Relaxed structures from a DFT study of Nb on In's site in InSb (F-43m)

They can include metastable forms and reference structures, such as a clean host or a free molecule. Learned potentials proposed many of the starting structures, and made any amorphous part.

A periodic cell (In26NbSb27, charge +2), relaxed in r2SCAN+rVV10:
54
Lattice="9.7811 0 -9.7811 0 9.7811 -9.7811 9.7811 9.7811 0" pbc="T T T"
Sb 11.282 11.322 -18.074
Sb 14.666 14.666 -17.915
Sb 17.94 17.962 -17.937
In 13.055 9.788 -16.287
Sb 11.416 8.166 -14.659
Sb 14.673 11.473 -14.671
Sb 11.431 14.664 -14.683
Sb 17.92 14.668 -14.66
Sb 14.672 17.924 -14.671
Sb 8.164 11.4 -14.646
In 16.29 9.786 -13.053
In 6.526 6.533 -13.033
In 9.787 9.77 -13.017
In 13.021 13.043 -13.015
Sb 11.404 4.918 -11.407
Sb 8.148 8.15 -11.412
Sb 14.66 8.166 -11.413
Sb 4.918 11.403 -11.399
Sb 11.407 11.404 -11.408
Sb 8.167 14.653 -11.401
Sb 14.678 14.668 -11.423
Sb 11.416 17.965 -11.39
Sb 18.038 11.349 -11.292
In 9.778 6.545 -9.782
In 6.543 9.773 -9.774
In 13.016 9.768 -9.785
In 9.78 13.012 -9.78
Nb 9.766 19.455 -9.794
In 6.496 3.288 -9.726
In 3.291 6.501 -9.727
Sb 8.154 4.916 -8.157
Sb 11.41 8.145 -8.151
Sb 8.154 11.403 -8.152
Sb 14.64 11.399 -8.164
Sb 11.395 14.65 -8.162
Sb 4.905 8.167 -8.144
In 6.49 0.065 -6.491
In 3.263 3.277 -6.513
In 9.733 3.287 -6.502
In 0.043 6.505 -6.489
In 6.513 6.525 -6.501
In 13.04 6.535 -6.527
In 9.775 9.765 -6.542
In 6.549 13.044 -6.54
Sb 4.89 4.885 -4.891
Sb 8.151 8.163 -4.895
Sb 11.396 11.398 -4.918
In 3.292 0.067 -3.289
In 0.05 3.284 -3.277
In 6.521 3.28 -3.265
In 3.277 6.525 -3.272
In 9.754 6.505 -3.284
In 3.283 3.293 -0.051
In 6.497 6.503 -0.043

A periodic cell (In26NbSb27, net moment 2 μB), relaxed in r2SCAN+rVV10:
54
Lattice="9.7811 0 -9.7811 0 9.7811 -9.7811 9.7811 9.7811 0" pbc="T T T"
Sb 11.34 11.361 -18.006
Sb 14.66 14.66 -17.932
Sb 17.933 17.939 -17.936
In 9.783 6.523 -16.286
In 13.033 9.821 -16.31
Sb 11.419 8.164 -14.674
Sb 8.155 11.415 -14.666
Sb 14.672 11.441 -14.67
Sb 11.414 14.66 -14.685
Sb 17.931 14.664 -14.66
Sb 14.671 17.935 -14.671
In 9.784 3.256 -13.027
In 6.521 6.524 -13.039
In 9.782 9.778 -13.039
In 16.31 9.816 -13.032
In 13.033 13.049 -13.03
Sb 11.416 4.901 -11.417
Sb 8.153 8.148 -11.41
Sb 14.674 8.162 -11.417
Sb 4.9 11.416 -11.406
Sb 11.408 11.409 -11.408
Sb 8.158 14.675 -11.408
Sb 14.681 14.664 -11.409
Sb 11.411 17.94 -11.404
Sb 17.994 11.37 -11.344
In 6.531 3.256 -9.773
In 13.027 3.253 -9.784
In 3.275 6.523 -9.772
In 9.781 6.518 -9.78
In 16.29 6.517 -9.783
In 6.525 9.779 -9.779
In 13.039 9.777 -9.78
In 9.783 13.041 -9.778
Nb 9.773 19.471 -9.788
Sb 11.408 8.147 -8.152
Sb 8.155 11.408 -8.151
Sb 14.661 11.414 -8.154
Sb 11.406 14.677 -8.153
Sb 8.145 4.901 -8.145
Sb 4.89 8.165 -8.141
In 6.517 0.019 -6.516
In 3.257 3.272 -6.52
In 9.781 3.253 -6.536
In 6.518 6.533 -6.511
In 13.044 6.523 -6.521
In 9.782 9.777 -6.518
In 6.531 13.048 -6.527
Sb 4.891 4.891 -4.89
Sb 8.146 8.161 -4.883
Sb 11.407 11.415 -4.895
In 3.266 0.02 -3.261
In 6.526 3.271 -3.257
In 3.267 6.532 -3.265
In 9.788 6.517 -3.272

A periodic cell (In26NbSb27, charge -2, net moment 2 μB), relaxed in r2SCAN+rVV10:
54
Lattice="9.7811 0 -9.7811 0 9.7811 -9.7811 9.7811 9.7811 0" pbc="T T T"
In 13.084 13.068 -19.541
Sb 18.2 17.953 -18.22
Sb 11.459 11.44 -17.895
Sb 14.681 14.733 -17.92
In 16.472 19.385 -16.487
In 9.819 13.072 -16.272
In 16.305 13.072 -16.315
In 13.117 16.381 -16.24
Sb 8.132 11.386 -14.756
Sb 11.406 8.146 -14.699
Sb 14.673 11.44 -14.687
Sb 11.447 14.728 -14.673
Sb 17.921 14.731 -14.695
Sb 14.693 18.12 -14.673
In 9.77 9.804 -13.08
In 16.283 9.806 -13.063
In 6.493 12.961 -13.082
In 19.531 13.071 -13.073
In 16.253 16.371 -13.107
In 13.037 6.535 -13.039
In 13.047 13.066 -13.046
In 9.797 16.294 -13.003
In 12.878 19.39 -12.903
Sb 8.111 14.617 -11.467
Sb 11.412 4.89 -11.412
Sb 8.149 8.161 -11.426
Sb 14.689 8.153 -11.41
Sb 4.822 11.384 -11.447
Sb 11.417 11.409 -11.426
Sb 17.931 11.399 -11.44
Sb 14.683 14.716 -11.436
Sb 11.159 17.945 -11.173
Nb 9.819 0.211 -9.778
In 9.795 6.546 -9.777
In 6.501 9.807 -9.804
In 13.07 9.809 -9.771
In 9.783 13.059 -9.795
In 16.3 13.054 -9.818
In 6.575 16.301 -9.786
In 13.004 16.303 -9.804
Sb 8.162 4.892 -8.157
Sb 4.887 8.143 -8.168
Sb 8.151 11.413 -8.157
Sb 11.43 8.17 -8.134
Sb 14.747 11.394 -8.138
Sb 11.46 14.618 -8.131
In 9.785 16.305 -6.596
In 6.537 6.535 -6.523
In 3.287 9.787 -6.512
In 9.795 9.812 -6.494
In 13.079 12.975 -6.499
Sb 4.893 4.892 -4.893
Sb 8.162 8.154 -4.873
Sb 11.434 11.404 -4.83

A periodic cell (In26NbSb27, charge -4), relaxed in r2SCAN+rVV10:
54
Lattice="9.7811 0 -9.7811 0 9.7811 -9.7811 9.7811 9.7811 0" pbc="T T T"
In 13.078 13.067 -19.491
Sb 18.215 18.109 -18.284
Sb 14.701 14.744 -17.906
Sb 11.517 11.43 -17.799
In 16.459 19.38 -16.487
In 9.834 13.082 -16.252
In 16.29 13.064 -16.287
In 13.121 16.376 -16.225
Sb 11.363 8.066 -14.716
Sb 8.131 11.383 -14.745
Sb 14.651 11.414 -14.688
Sb 17.921 14.722 -14.677
Sb 14.682 18.144 -14.66
Sb 11.452 14.738 -14.638
In 9.775 9.773 -13.089
In 6.497 12.947 -13.053
In 16.214 16.341 -13.119
In 13.005 6.48 -13.036
In 19.432 12.973 -13.05
In 13.064 13.065 -13.035
In 9.807 16.321 -12.97
In 12.846 19.382 -12.897
Sb 11.378 4.82 -11.426
Sb 8.132 8.139 -11.43
Sb 14.682 8.092 -11.42
Sb 17.957 11.197 -11.414
Sb 4.802 11.377 -11.426
Sb 11.418 11.383 -11.425
Sb 8.115 14.615 -11.443
Sb 14.667 14.729 -11.399
Sb 11.026 18.108 -11.167
In 16.307 12.955 -9.932
In 12.855 16.342 -9.919
In 9.771 6.489 -9.784
In 6.469 9.771 -9.789
In 13.082 9.77 -9.777
In 9.781 13.033 -9.779
Nb 9.868 0.334 -9.701
In 6.621 16.336 -9.733
Sb 8.123 4.817 -8.188
Sb 4.829 8.069 -8.209
Sb 14.737 11.388 -8.151
Sb 11.413 8.135 -8.147
Sb 8.127 11.385 -8.148
Sb 11.435 14.635 -8.132
In 9.663 16.324 -6.68
In 6.505 6.479 -6.57
In 3.293 9.698 -6.482
In 9.78 9.775 -6.486
In 13.043 12.959 -6.534
Sb 4.878 4.847 -4.899
Sb 8.129 8.091 -4.901
Sb 11.415 11.397 -4.842
In 6.473 9.76 -3.313

A periodic cell (In26NbSb27, charge -3, net moment 1 μB), relaxed in r2SCAN+rVV10:
54
Lattice="9.7811 0 -9.7811 0 9.7811 -9.7811 9.7811 9.7811 0" pbc="T T T"
Sb 18.22 17.989 -18.252
Sb 14.68 14.727 -17.912
Sb 11.503 11.438 -17.829
In 16.471 19.357 -16.498
In 16.299 13.064 -16.307
In 9.832 13.077 -16.246
In 13.124 16.38 -16.233
Sb 8.124 11.381 -14.758
Sb 11.394 8.118 -14.697
Sb 14.672 11.427 -14.687
Sb 11.461 14.736 -14.652
Sb 17.916 14.717 -14.679
Sb 14.686 18.137 -14.663
In 9.778 9.809 -13.079
In 6.49 12.951 -13.072
In 19.515 13.034 -13.065
In 16.244 16.367 -13.114
In 13.034 6.519 -13.028
In 13.072 13.069 -13.047
In 9.809 16.312 -12.985
In 12.834 19.335 -12.872
Sb 4.802 11.366 -11.453
Sb 8.105 14.621 -11.465
Sb 11.405 4.863 -11.407
Sb 14.693 8.145 -11.41
Sb 8.15 8.159 -11.428
Sb 17.959 11.319 -11.437
Sb 11.424 11.419 -11.424
Sb 14.688 14.726 -11.423
Sb 11.045 18.021 -11.115
In 16.311 13.015 -9.865
In 12.937 16.329 -9.859
In 9.791 6.531 -9.776
In 6.49 9.804 -9.801
In 13.078 9.811 -9.768
In 9.782 13.069 -9.787
In 6.581 16.308 -9.767
Nb 9.827 0.3 -9.707
In 3.306 13.05 -9.745
Sb 8.161 4.856 -8.17
Sb 4.869 8.111 -8.192
Sb 8.149 11.406 -8.155
Sb 11.431 8.164 -8.136
Sb 14.755 11.402 -8.136
Sb 11.459 14.632 -8.123
In 6.537 6.515 -6.55
In 9.746 16.305 -6.611
In 3.308 9.741 -6.493
In 9.798 9.809 -6.486
In 13.069 12.969 -6.504
Sb 4.894 4.885 -4.896
Sb 8.159 8.13 -4.885
Sb 11.444 11.394 -4.819
In 6.505 9.792 -3.298

A periodic cell (In26NbSb27, charge -1, net moment 3 μB), relaxed in r2SCAN+rVV10:
54
Lattice="9.7811 0 -9.7811 0 9.7811 -9.7811 9.7811 9.7811 0" pbc="T T T"
In 13.029 13.02 -19.536
In 16.317 16.311 -19.535
Sb 18.009 17.985 -18.019
Sb 11.411 11.359 -17.919
Sb 14.66 14.669 -17.935
In 13.062 9.792 -16.277
In 9.801 13.028 -16.303
In 16.296 13.057 -16.299
In 13.05 16.299 -16.294
In 19.541 16.322 -16.319
In 16.337 19.536 -16.336
Sb 11.414 8.144 -14.675
Sb 8.146 11.407 -14.677
Sb 14.669 11.432 -14.673
Sb 11.413 14.67 -14.68
Sb 17.935 14.675 -14.667
Sb 14.67 17.952 -14.675
In 16.285 9.801 -13.06
In 13.044 6.526 -13.028
In 9.786 9.781 -13.045
In 6.518 13.035 -13.036
In 19.539 13.026 -13.03
In 13.047 13.057 -13.042
In 9.803 16.308 -13.034
In 16.291 16.302 -13.05
In 13.006 19.535 -13.011
Sb 11.412 4.875 -11.41
Sb 8.15 8.147 -11.413
Sb 14.687 8.149 -11.409
Sb 17.947 11.338 -11.405
Sb 4.877 11.403 -11.412
Sb 11.414 11.416 -11.412
Sb 8.144 14.678 -11.418
Sb 14.678 14.676 -11.403
Sb 11.319 17.984 -11.344
Nb 9.794 0.067 -9.772
In 9.783 6.512 -9.778
In 6.516 9.78 -9.776
In 13.05 9.78 -9.783
In 16.32 13.02 -9.807
In 9.78 13.055 -9.781
In 13.016 16.325 -9.805
Sb 8.15 4.875 -8.15
Sb 4.88 8.146 -8.15
Sb 14.683 11.409 -8.151
Sb 11.412 8.15 -8.148
Sb 8.147 11.417 -8.148
Sb 11.416 14.678 -8.145
In 3.265 3.257 -6.521
In 6.526 6.526 -6.524
In 9.777 9.783 -6.512
Sb 4.891 4.893 -4.889
Sb 8.149 8.148 -4.881
Sb 11.414 11.412 -4.884

A periodic cell (In26NbSb27, charge +1, net moment 1 μB), relaxed in r2SCAN+rVV10:
54
Lattice="9.7811 0 -9.7811 0 9.7811 -9.7811 9.7811 9.7811 0" pbc="T T T"
Sb 11.317 11.328 -18.041
Sb 14.65 14.655 -17.928
Sb 17.918 17.947 -17.944
In 13.035 9.807 -16.301
Sb 11.42 8.166 -14.663
Sb 8.161 11.405 -14.656
Sb 14.668 11.453 -14.674
Sb 11.425 14.665 -14.675
Sb 17.922 14.665 -14.666
Sb 14.673 17.93 -14.672
In 6.522 6.527 -13.035
In 9.784 9.773 -13.026
In 16.303 9.807 -13.044
In 13.034 13.045 -13.018
Sb 11.411 4.911 -11.41
Sb 8.147 8.149 -11.41
Sb 14.669 8.168 -11.418
Sb 4.912 11.417 -11.408
Sb 11.409 11.407 -11.408
Sb 8.16 14.671 -11.4
Sb 14.69 14.66 -11.41
Sb 11.437 17.957 -11.386
Sb 18.013 11.348 -11.322
In 6.528 3.261 -9.751
In 3.294 6.51 -9.75
In 9.78 6.534 -9.781
In 6.529 9.778 -9.779
In 13.033 9.776 -9.782
In 9.78 13.027 -9.781
Nb 9.766 19.453 -9.79
Sb 8.151 4.909 -8.151
Sb 11.412 8.148 -8.154
Sb 8.152 11.406 -8.154
Sb 14.65 11.414 -8.155
Sb 11.402 14.667 -8.162
Sb 4.898 8.169 -8.138
In 6.502 0.043 -6.506
In 3.25 3.28 -6.512
In 9.754 3.274 -6.513
In 0.03 6.516 -6.497
In 6.515 6.528 -6.508
In 13.041 6.529 -6.524
In 9.777 9.771 -6.535
In 6.532 13.045 -6.538
Sb 4.89 4.89 -4.891
Sb 8.146 8.165 -4.892
Sb 11.4 11.401 -4.907
In 3.285 0.044 -3.274
In 0.035 3.275 -3.267
In 6.535 3.283 -3.265
In 3.274 6.529 -3.265
In 9.764 6.521 -3.273
In 3.25 3.26 -0.026
In 6.49 6.508 -0.018

A periodic cell (In63NbSb64, charge +2), relaxed in r2SCAN+rVV10:
128
Lattice="-13.0415 0 13.0415 0 13.0415 13.0415 -13.0415 13.0415 0" pbc="T T T"
In -3.28 3.282 0.04
In -6.516 6.521 0.018
In -9.76 9.764 0.036
In -3.283 0.041 3.284
In -6.53 3.275 3.272
In -0.038 3.28 3.276
In -9.773 6.521 3.272
In -3.274 6.534 3.276
In -13.011 9.765 3.283
In -6.518 9.779 3.276
In -9.765 13.024 3.276
Sb -4.893 4.895 4.894
Sb -8.147 8.15 4.897
Sb -11.414 11.424 4.904
Sb -14.666 14.67 4.911
In -6.52 0.019 6.521
In -9.774 3.274 6.515
In -3.268 3.276 6.528
In -13.028 6.521 6.529
In -6.52 6.521 6.524
In -0.014 6.52 6.514
In -16.298 9.79 6.532
In -9.768 9.781 6.523
In -3.272 9.78 6.521
In -13.039 13.043 6.546
In -6.523 13.043 6.519
In -9.786 16.309 6.535
Sb -4.892 8.151 8.149
Sb -8.149 4.894 8.15
Sb -11.411 8.162 8.152
Sb -14.671 11.414 8.161
Sb -8.152 11.422 8.152
Sb -17.926 14.674 8.155
Sb -11.409 14.677 8.159
Sb -14.668 17.933 8.154
In -9.757 0.041 9.759
In -13.005 3.28 9.765
In -6.511 3.276 9.772
In -16.299 6.537 9.787
In -9.767 6.535 9.768
In -3.266 6.522 9.772
In -19.553 9.79 9.788
In -13.037 9.789 9.787
In -6.523 9.78 9.768
In -0.027 9.765 9.761
In -16.296 13.05 9.787
In -9.786 13.043 9.786
In -3.277 13.024 9.766
In -13.045 16.3 9.786
In -6.534 16.308 9.787
In -9.785 19.56 9.788
Sb -11.414 4.916 11.414
Sb -14.672 8.163 11.412
Sb -8.152 8.162 11.411
Sb -17.922 11.414 11.412
Sb -11.413 11.418 11.414
Sb -4.904 11.422 11.415
Sb -21.17 14.671 11.416
Sb -14.668 14.674 11.415
Sb -8.158 14.677 11.409
Sb -17.927 17.934 11.414
Sb -11.408 17.925 11.409
Sb -14.663 21.18 11.416
In -9.761 3.283 13.002
In -13.042 6.548 13.042
In -6.525 6.522 13.026
In -16.297 9.789 13.049
In -9.787 9.788 13.037
In -3.278 9.765 13.009
In -19.537 13.043 13.045
In -13.043 13.045 13.043
In -6.546 13.042 13.04
In -16.298 16.3 13.039
In -9.786 16.299 13.046
In -13.041 19.539 13.043
Nb -13.042 26.058 13.04
Sb -24.533 14.605 14.588
Sb -14.621 24.514 14.624
Sb -14.67 4.916 14.67
Sb -17.931 8.162 14.674
Sb -11.411 8.162 14.672
Sb -21.177 11.423 14.671
Sb -14.671 11.418 14.672
Sb -8.161 11.413 14.672
Sb -17.924 14.677 14.675
Sb -11.415 14.673 14.67
Sb -4.913 14.67 14.67
Sb -21.199 17.933 14.681
Sb -14.674 17.926 14.674
Sb -8.157 17.932 14.671
Sb -17.934 21.196 14.679
Sb -11.417 21.178 14.669
In -9.785 6.537 16.298
In -13.047 9.788 16.297
In -6.529 9.79 16.296
In -16.299 13.043 16.3
In -9.787 13.049 16.297
In -19.549 16.309 16.297
In -13.039 16.3 16.3
In -16.296 19.56 16.297
Sb -14.672 8.162 17.932
Sb -17.931 11.422 17.934
Sb -11.411 11.413 17.923
Sb -21.197 14.698 17.928
Sb -14.674 14.677 17.927
Sb -8.157 14.672 17.93
Sb -24.443 17.93 17.923
Sb -17.932 17.943 17.933
Sb -11.415 17.933 17.931
Sb -21.191 21.197 17.931
Sb -14.68 21.195 17.937
Sb -17.932 24.446 17.932
In -13.045 13.041 19.538
In -9.784 9.79 19.552
In -16.298 16.308 19.55
In -19.562 19.571 19.564
Sb -14.668 11.423 21.181
Sb -17.93 14.694 21.195
Sb -11.418 14.669 21.173
Sb -21.191 17.942 21.192
Sb -14.682 17.931 21.202
Sb -24.443 21.194 21.189
Sb -17.932 21.197 21.194
Sb -21.192 24.447 21.193
Sb -17.926 17.932 24.446
Sb -21.189 21.196 24.447
Sb -14.595 14.606 24.535
Sb -24.502 24.515 24.507

A periodic cell (In63NbSb64, net moment 2 μB), relaxed in r2SCAN+rVV10:
128
Lattice="-13.0415 0 13.0415 0 13.0415 13.0415 -13.0415 13.0415 0" pbc="T T T"
In -3.252 3.249 0.001
In -6.514 6.515 0.006
In -6.524 3.263 3.263
In -9.783 6.529 3.26
In -3.265 6.526 3.265
Sb -4.893 4.893 4.892
Sb -8.151 8.156 4.891
Sb -11.411 11.415 4.886
Sb -14.671 14.671 4.889
In -6.522 0.004 6.52
In -9.784 3.263 6.523
In -3.26 3.263 6.517
In -13.039 6.516 6.529
In -6.522 6.526 6.52
In -0.004 6.515 6.512
In -16.302 9.784 6.524
In -9.781 9.789 6.517
In -3.261 9.788 6.525
In -13.04 13.041 6.519
In -9.782 16.305 6.523
Sb -8.149 4.893 8.148
Sb -11.41 8.156 8.149
Sb -17.93 14.673 8.149
Sb -11.413 14.674 8.15
Sb -4.891 8.154 8.15
Sb -14.67 11.414 8.152
Sb -8.152 11.418 8.15
Sb -14.672 17.932 8.15
In -9.784 -0.001 9.785
In -13.044 3.251 9.794
In -6.519 3.264 9.779
In -16.302 6.521 9.784
In -9.777 6.526 9.776
In -3.258 6.527 9.779
In -19.561 9.784 9.783
In -13.042 9.782 9.782
In -6.518 9.788 9.778
In -16.302 13.043 9.781
In -9.784 13.046 9.782
In -13.042 16.304 9.782
In -6.524 16.304 9.784
In -9.783 19.564 9.785
Sb -11.407 4.895 11.406
Sb -14.671 8.151 11.412
Sb -8.149 8.155 11.409
Sb -17.931 11.414 11.413
Sb -11.411 11.412 11.411
Sb -4.888 11.414 11.409
Sb -21.188 14.672 11.41
Sb -14.671 14.672 11.411
Sb -8.153 14.673 11.414
Sb -17.929 17.934 11.408
Sb -11.413 17.933 11.413
Sb -14.669 21.197 11.409
In -9.792 3.25 13.039
In -13.044 6.515 13.04
In -6.528 6.515 13.036
In -22.82 9.782 13.037
In -16.301 9.782 13.042
In -9.784 9.78 13.041
In -3.265 9.779 13.044
In -19.563 13.041 13.044
In -13.042 13.042 13.042
In -6.521 13.039 13.04
In -16.3 16.305 13.04
In -9.783 16.304 13.043
In -13.041 19.568 13.042
Nb -13.044 26.06 13.041
Sb -24.499 14.628 14.623
Sb -14.644 24.477 14.639
Sb -14.677 4.894 14.676
Sb -11.415 8.149 14.668
Sb -17.933 8.156 14.674
Sb -21.195 11.415 14.674
Sb -14.671 11.412 14.672
Sb -8.154 11.412 14.669
Sb -17.93 14.674 14.669
Sb -11.412 14.672 14.672
Sb -4.896 14.672 14.673
Sb -21.199 17.925 14.669
Sb -14.668 17.934 14.67
Sb -8.154 17.934 14.674
Sb -17.938 21.188 14.672
Sb -11.413 21.198 14.672
In -13.041 3.251 16.289
In -9.784 6.52 16.297
In -19.564 9.789 16.304
In -13.041 9.781 16.301
In -6.524 9.783 16.3
In -16.3 13.046 16.301
In -9.782 13.041 16.302
In -3.258 13.04 16.297
In -22.832 13.056 16.292
In -19.559 16.305 16.3
In -13.041 16.303 16.302
In -16.3 19.564 16.299
In -13.05 22.824 16.305
Sb -14.673 8.156 17.933
Sb -17.931 11.418 17.933
Sb -11.413 11.412 17.931
Sb -21.194 14.677 17.929
Sb -14.67 14.673 17.933
Sb -8.155 14.673 17.933
Sb -24.453 17.925 17.923
Sb -17.932 17.937 17.931
Sb -11.41 17.935 17.931
Sb -21.194 21.19 17.928
Sb -14.674 21.188 17.938
Sb -17.932 24.452 17.93
In -9.781 9.782 19.558
In -19.563 13.046 19.562
In -13.044 13.039 19.565
In -16.301 16.305 19.56
In -19.563 19.566 19.562
Sb -14.672 11.413 21.198
Sb -17.93 14.678 21.194
Sb -11.414 14.672 21.194
Sb -21.192 17.936 21.193
Sb -14.672 17.926 21.2
Sb -24.45 21.187 21.185
Sb -17.931 21.193 21.195
Sb -21.194 24.453 21.193
In -16.294 13.055 22.831
In -26.073 22.823 22.819
Sb -14.627 14.629 24.499
Sb -17.926 17.925 24.455
Sb -21.186 21.189 24.454
Sb -24.484 24.481 24.485

A periodic cell (In63NbSb64, charge +1, net moment 1 μB), relaxed in r2SCAN+rVV10:
128
Lattice="-13.0415 0 13.0415 0 13.0415 13.0415 -13.0415 13.0415 0" pbc="T T T"
In -3.251 3.254 0.015
In -6.508 6.514 0.008
In -9.765 9.774 0.012
In -3.269 0.012 3.266
In -6.525 3.27 3.267
In -0.016 3.261 3.259
In -9.78 6.528 3.264
In -3.264 6.528 3.267
In -13.032 9.782 3.264
In -6.52 9.783 3.268
Sb -4.889 4.896 4.893
Sb -8.149 8.153 4.894
Sb -11.411 11.419 4.893
Sb -14.67 14.669 4.897
In -6.518 0.009 6.52
In -9.782 3.269 6.521
In -3.258 3.269 6.521
In -13.036 6.52 6.525
In -6.519 6.524 6.522
In -0.005 6.519 6.516
In -16.299 9.788 6.525
In -9.777 9.783 6.52
In -3.263 9.784 6.524
In -13.039 13.041 6.53
In -9.782 16.306 6.527
Sb -8.15 4.896 8.149
Sb -11.412 8.158 8.151
Sb -4.892 8.155 8.152
Sb -14.671 11.415 8.156
Sb -8.152 11.419 8.151
Sb -17.926 14.676 8.15
Sb -11.411 14.675 8.155
Sb -14.669 17.934 8.155
In -9.768 0.014 9.774
In -13.027 3.258 9.783
In -6.514 3.271 9.774
In -16.297 6.524 9.786
In -9.777 6.527 9.775
In -3.258 6.529 9.779
In -19.551 9.784 9.783
In -13.039 9.786 9.785
In -6.521 9.784 9.777
In -0.009 9.783 9.78
In -16.299 13.048 9.784
In -9.781 13.046 9.785
In -13.04 16.303 9.785
In -6.525 16.307 9.784
In -9.782 19.565 9.785
Sb -11.414 4.9 11.411
Sb -14.671 8.156 11.413
Sb -8.153 8.157 11.411
Sb -17.927 11.416 11.412
Sb -11.412 11.417 11.413
Sb -4.893 11.419 11.409
Sb -21.182 14.676 11.411
Sb -14.67 14.676 11.414
Sb -8.152 14.677 11.413
Sb -17.929 17.937 11.411
Sb -11.408 17.933 11.413
Sb -14.668 21.193 11.418
In -9.791 3.254 13.028
In -13.041 6.531 13.042
In -6.532 6.514 13.036
In -16.299 9.786 13.044
In -9.783 9.786 13.041
In -3.274 9.776 13.035
In -19.557 13.043 13.043
In -13.041 13.046 13.043
In -6.526 13.042 13.041
In -16.3 16.305 13.04
In -9.781 16.304 13.045
In -13.041 19.555 13.043
Nb -13.04 26.053 13.04
Sb -24.515 14.611 14.616
Sb -14.642 24.501 14.631
Sb -14.671 4.902 14.673
Sb -17.93 8.158 14.674
Sb -11.411 8.156 14.672
Sb -21.188 11.419 14.677
Sb -14.671 11.417 14.673
Sb -8.154 11.416 14.673
Sb -17.931 14.678 14.671
Sb -11.412 14.676 14.671
Sb -4.899 14.674 14.674
Sb -21.207 17.922 14.672
Sb -14.674 17.933 14.675
Sb -8.153 17.937 14.674
Sb -17.941 21.191 14.676
Sb -11.415 21.191 14.668
In -9.784 6.524 16.3
In -13.043 9.785 16.299
In -6.529 9.784 16.303
In -22.827 13.05 16.3
In -16.302 13.047 16.3
In -9.783 13.048 16.301
In -19.559 16.308 16.3
In -13.041 16.303 16.301
In -16.301 19.565 16.3
Sb -14.671 8.158 17.934
Sb -17.93 11.419 17.934
Sb -11.411 11.414 17.928
Sb -21.195 14.684 17.929
Sb -14.673 14.676 17.93
Sb -8.155 14.676 17.934
Sb -24.451 17.926 17.925
Sb -17.934 17.939 17.932
Sb -11.413 17.935 17.93
Sb -21.196 21.192 17.934
Sb -14.675 21.197 17.933
Sb -17.933 24.45 17.932
In -9.782 9.788 19.56
In -19.564 13.046 19.56
In -13.043 13.041 19.553
In -16.302 16.307 19.556
In -19.562 19.568 19.564
Sb -14.672 11.421 21.192
Sb -17.932 14.683 21.193
Sb -11.412 14.669 21.186
Sb -21.192 17.938 21.193
Sb -14.673 17.925 21.201
Sb -24.45 21.198 21.193
Sb -17.926 21.192 21.192
Sb -21.187 24.45 21.194
In -16.3 13.052 22.823
Sb -14.613 14.61 24.514
Sb -17.919 17.922 24.453
Sb -21.183 21.191 24.452
Sb -24.478 24.502 24.497

A periodic cell (In26NbSb27, charge +2), relaxed in HSE06:
54
Lattice="9.7811 0 -9.7811 0 9.7811 -9.7811 9.7811 9.7811 0" pbc="T T T"
Sb 11.273 11.313 -18.084
Sb 14.667 14.666 -17.92
Sb 17.949 17.976 -17.946
Sb 11.415 8.166 -14.662
Sb 14.672 11.458 -14.672
Sb 11.425 14.666 -14.68
Sb 17.924 14.668 -14.662
Sb 14.671 17.925 -14.671
Sb 8.164 11.402 -14.647
In 6.528 6.531 -13.032
In 9.787 9.771 -13.021
In 16.295 9.782 -13.047
In 13.024 13.042 -13.019
Sb 11.406 4.916 -11.408
Sb 8.151 8.152 -11.409
Sb 14.664 8.165 -11.413
Sb 4.918 11.404 -11.401
Sb 11.408 11.406 -11.408
Sb 8.165 14.659 -11.401
Sb 14.677 14.668 -11.418
Sb 11.407 17.978 -11.383
Sb 18.05 11.341 -11.28
In 9.779 6.539 -9.781
In 6.54 9.773 -9.774
In 13.02 9.769 -9.786
In 9.78 13.017 -9.78
Nb 9.767 19.455 -9.793
In 6.499 3.283 -9.721
In 3.287 6.505 -9.726
Sb 8.154 4.914 -8.155
Sb 11.408 8.148 -8.152
Sb 8.154 11.405 -8.152
Sb 14.641 11.401 -8.161
Sb 11.397 14.655 -8.16
Sb 4.902 8.166 -8.145
In 6.492 0.069 -6.492
In 3.26 3.276 -6.515
In 9.732 3.282 -6.505
In 0.045 6.507 -6.493
In 6.512 6.526 -6.503
In 13.037 6.533 -6.528
In 3.269 9.781 -6.512
In 9.774 9.767 -6.538
In 6.544 13.043 -6.537
Sb 4.89 4.887 -4.891
Sb 8.15 8.163 -4.893
Sb 11.397 11.4 -4.916
In 3.29 0.069 -3.287
In 0.053 3.28 -3.274
In 6.523 3.279 -3.263
In 3.275 6.526 -3.272
In 9.751 6.508 -3.28
In 3.28 3.286 -0.055
In 6.501 6.507 -0.043

A periodic cell (In26NbSb27, net moment 2 μB), relaxed in HSE06:
54
Lattice="9.7811 0 -9.7811 0 9.7811 -9.7811 9.7811 9.7811 0" pbc="T T T"
Sb 11.34 11.361 -18.006
Sb 14.66 14.66 -17.932
Sb 17.933 17.939 -17.936
In 9.783 6.523 -16.286
In 13.033 9.821 -16.31
Sb 11.419 8.164 -14.674
Sb 8.155 11.415 -14.666
Sb 14.672 11.441 -14.67
Sb 11.414 14.66 -14.685
Sb 17.931 14.664 -14.66
Sb 14.671 17.935 -14.671
In 9.784 3.256 -13.027
In 6.521 6.524 -13.039
In 9.782 9.778 -13.039
In 16.31 9.816 -13.032
In 13.033 13.049 -13.03
Sb 11.416 4.901 -11.417
Sb 8.153 8.148 -11.41
Sb 14.674 8.162 -11.417
Sb 4.9 11.416 -11.406
Sb 11.408 11.409 -11.408
Sb 8.158 14.675 -11.408
Sb 14.681 14.664 -11.409
Sb 11.411 17.94 -11.404
Sb 17.994 11.37 -11.344
In 6.531 3.256 -9.773
In 13.027 3.253 -9.784
In 3.275 6.523 -9.772
In 9.781 6.518 -9.78
In 16.29 6.517 -9.783
In 6.525 9.779 -9.779
In 13.039 9.777 -9.78
In 9.783 13.041 -9.778
Nb 9.773 19.471 -9.788
Sb 11.408 8.147 -8.152
Sb 8.155 11.408 -8.151
Sb 14.661 11.414 -8.154
Sb 11.406 14.677 -8.153
Sb 8.145 4.901 -8.145
Sb 4.89 8.165 -8.141
In 6.517 0.019 -6.516
In 3.257 3.272 -6.52
In 9.781 3.253 -6.536
In 6.518 6.533 -6.511
In 13.044 6.523 -6.521
In 9.782 9.777 -6.518
In 6.531 13.048 -6.527
Sb 4.891 4.891 -4.89
Sb 8.146 8.161 -4.883
Sb 11.407 11.415 -4.895
In 3.266 0.02 -3.261
In 6.526 3.271 -3.257
In 3.267 6.532 -3.265
In 9.788 6.517 -3.272
